DFT results

Q: What does PBEsol give for ScGaN2 (R-3m)?
A: The Debye temperature from elastic constants is 724.3 K.

Q: What does r2SCAN+D3(BJ)-ATM give for YCO3F (P-62m)?
A: The effective mass of electrons is 1.70 mₑ.

Task: estimate the PBEsol result for YNiAgZn (R3m).
Answer: atomic volume 18 Å³ per atom

Q: What does HSE12s give for hexagonal PtZn3 (P63/mmc, #194)?
A: The density of electronic states g(E) within roughly 0.2 eV on either side of the Fermi level is 0.287 states/eV per atom.

Task: estimate the HSE06 result for hexagonal LiBa2AgP2 (P-6m2, #187).
Answer: calculated E_gap 1.2 eV

Q: What does PBEsol give for tetragonal Rh5Pt (P4/mmm, #123) (on the lattice of Pd5Pt) (remark: without LO-TO splitting)?
A: The highest-frequency Γ mode without LO–TO splitting is 204 1/cm.

Q: What does PBEsol give for hexagonal Mg6SeS5 (P-62m, #189)?
A: The calculated E_gap is 3.1 eV.

Task: estimate the PBEsol result for orthorhombic MgOsO4 (Pnc2, #30).
Answer: density of electronic states g(E) within roughly 0.4 eV on either side of the Fermi level 0.545 states/eV per atom, isotropic shear modulus μ (Hill approximation) 86.27 GPa, E_VRH 220.5 GPa, isotropic Poisson ratio (VRH) 0.278, longitudinal sound speed in the polycrystalline material 6.217 km s⁻¹ and v_t (polycrystal) 3.447 km s⁻¹

Task: estimate the PET-MAD-S 1.6 (machine-learned potential) result for rhombohedral ordered InAs0.8Sb0.2 (R3m, #160) (+1.5% uniaxial strain along [11-20]).
Answer: strain energy E_s 1.262 meV/atom and σ_uniaxial (tensile > 0) 0.943 GPa

Q: What does GW (G₀W₀@r2SCAN) give for Al4TeSeS2 (R3m) (at 1 GPa)?
A: The calculated E_gap is 1.5 eV.

Q: What does HISS give for orthorhombic copper(II) stannate (CuSnO3) (Pmma, #51)?
A: The max. atomic spin moment m_s is 0.823 μB.

Task: estimate the r2SCAN result for Ga2Se2Te (I41md) (+4.5% biaxial strain in the (100) plane).
Answer: static ε_r 9

Task: estimate the AM05 result for orthorhombic TiMoCN (Pmm2, #25).
Answer: density of electronic states g(E) within roughly 0.2 eV on either side of the Fermi level 0.677 states/eV per atom and average electron speed at the Fermi level 2.460 10⁵ m/s

Task: estimate the HSE06 result for alpha-quartz silicon dioxide (remark: doubtful: it includes the strain energy of another functional's geometry).
Answer: formation energy from the elements -3.0 eV atom⁻¹
Measurements on it find a formation enthalpy of -910.94 kJ/mol (alpha quartz).

Q: What does r2SCAN+D3(BJ) give for rhombohedral lanthanum gallate (R-3c, #167) (+3.6% uniaxial strain along [1-100])?
A: The strain energy E_s is 11.08 meV/atom and the σ_uniaxial (tensile > 0) is 8.389 GPa.

Q: What does PBEsol give for trigonal Ba2SrSb2 (P-3m1, #164)?
A: The atomic volume is 41 Å³ per atom.

Q: What does PBEsol give for cubic TiTaMo2 (F-43m, #216)?
A: The atomic volume is 16 Å³ per atom.

Task: estimate the r2SCAN result for cubic HfTaF6 (Fm-3m, #225) (remark: doubtful: a missing or small moment may come from starting with too little spin, or none).
Answer: frequency of the lowest Γ-point optical mode (negative values denote imaginary frequencies) 79.14 1/cm

Task: estimate the SevenNet-l3i5 (machine-learned potential) result for cubic CuZnGe (F-43m, #216).
Answer: frequency of the lowest Γ-point optical mode (negative values denote imaginary frequencies) 123.3 1/cm

Q: What does r2SCAN+SOC give for orthorhombic PdAg (Pmmn, #59)?
A: The atomic volume is 16 Å³ per atom.

Task: estimate the MS-PBEl result for orthorhombic Mg5Y (Cmmm, #65) (+3.6% shear strain between [001] and [100]).
Answer: density of electronic states g(E) within roughly 0.2 eV on either side of the Fermi level 0.566 states/eV per atom, strain energy E_s 3.095 meV/atom and τ 1.126 GPa

Task: estimate the r2SCAN+rVV10 result for SrCo2GeP (I4mm).
Answer: formation energy from the elements -0.6 eV atom⁻¹

Q: What does PBEsol give for rhombohedral YTlTe2 (R-3m, #166) (remark: doubtful)?
A: The one-third of the trace of the high-frequency dielectric tensor is 10.72 and the static refractive index n(0) averaged over directions is 3.274.

Task: estimate the GFN1-xTB (tight binding) result for Al4GaPAs4 (R3m).
Answer: bulk modulus 66 GPa

Q: What does HSE06 give for orthorhombic InGaCdO4 (Imma, #74) (on the lattice of InGaZnO4)?
A: The calculated E_gap is 3.2 eV.

Task: estimate the optB88-vdW result for rhombohedral BaPt2In (R-3m, #166).
Answer: density of electronic states g(E) within roughly 0.2 eV on either side of the Fermi level 0.415 states/eV per atom and average electron speed at the Fermi level 5.641 10⁵ m/s

Task: estimate the r2SCAN result for monoclinic Ta6O (C2/m, #12) (at 5 GPa).
Answer: first-shell O bond distance (max.) 2.243 Å and volumetric strain -2.080 %

Task: estimate the r2SCAN result for hexagonal InGaO3 (-0.75% uniaxial strain along [11-20]).
Answer: atomic volume 11 Å³ per atom
Experimentally, unstrained InGaO3 (P63/mmc) has a volume of 11.42 Å³/atom (diffraction).

Q: What does PET-OMat-S+D3(BJ) (machine-learned potential) give for monoclinic ordered In0.5Ga0.5Te0.25Se0.25S0.5 (Cm, #8)?
A: The isotropic shear modulus μ (Hill approximation) is 15.51 GPa, the E_VRH is 39.46 GPa, the highest Γ-point phonon frequency of the simulation cell is 312.1 1/cm, the enthalpy of mixing ΔH_mix from the Cm end members Ga4TeSeS2 and In4TeSeS2 is 6.561 meV/atom and the isotropic Poisson ratio (VRH) is 0.272.

Task: estimate the HSE06 result for beta-Nb2C (P-31m).
Answer: formation energy from the elements -0.7 eV atom⁻¹
In the lab, Nb2C (Mo2C type, hexagonal, P63/mmc) shows a formation enthalpy of -190 kJ/mol (298 K).

Task: estimate the HSE06 result for tetragonal ordered FrNaTe0.75Se0.25 (I4mm, #107) (+2% uniaxial strain along [110]).
Answer: frequency of the lowest Γ-point optical mode (negative values denote imaginary frequencies) 26.34 1/cm

Q: What does PET-MAD-S 1.6 (machine-learned potential) give for monoclinic Ag2ScGaSe2Te2 (C2, #5) (remark: without LO-TO splitting)?
A: The highest-frequency Γ mode without LO–TO splitting is 276 1/cm.